Computed values

Measurements on COS (R3m) find a highest zone-centre phonon of 2004 cm⁻¹ (film, 65 K, infrared transmission at normal incidence). At the MACE-MPA-0+D3(BJ) (machine-learned potential) level, COS [R3m] (at 3 gigapascals) (remark: without LO-TO splitting) shows a highest optical phonon frequency at Γ of 2007 cm⁻¹.

At the LDA level, C₃HfNbTa [Imm2] shows a mean atomic volume of 11 Å³/atom.

According to PBEsol, As₂Se₆Sn₃ [P3̄] has a volumetric mass density of 5.414 g/cm3, a mean nearest-neighbour distance of 2.588 angstrom, a lattice parameter along the a axis of 7.211 angstrom, a cell length c of 6.674 angstrom and an average nearest-neighbor distance for selenium atoms of 2.446 angstrom.

According to r²SCAN, AlBInSb₃ [Cm] has a volumetric mass density of 5.327 g/cm3, a mean nearest-neighbour distance of 2.454 angstrom, a lattice parameter along the a axis of 14.06 angstrom, a b lattice parameter of 4.180 angstrom, a cell length c of 6.091 angstrom and a lattice angle β of the conventional cell of 115.6 degrees.

According to PET-OMat-S (machine-learned potential), GeSi₅ [P2₁] has a ΔE_mix vs. P43212 Ge and P43212 Si of 21.97 meV/atom.

At the HSE06 level, Zr2RuIn [P4/mmm] shows a wavenumber of the lowest-lying optical phonon at the Brillouin zone centre (negative if imaginary) of 66.92 cm⁻¹.

At the PBEsol level, L12 CrPd₃ [Pm3̄m] (remark: not the ground state) shows an average DOS within approximately ±0.2 eV of the Fermi level of 1.331 states/eV per atom, an average Fermi velocity of 2.479 10⁵ m/s, a spin polarization around the Fermi energy of 57.99 % and a maximum local spin moment of 2.715 Bohr magnetons.

According to PBEsol, ZrCdGa2 [P4/mmm] (remark: without LO-TO splitting) has a highest optical phonon frequency at Γ of 216 cm⁻¹.